Calculated properties

Measurements on FeBO3 (R-3c) find a volume of 8.95 Å³/atom (diffraction). According to BEEF-vdW, calcite-type iron borate has a cell volume per atom of 9.3 Å^3/atom.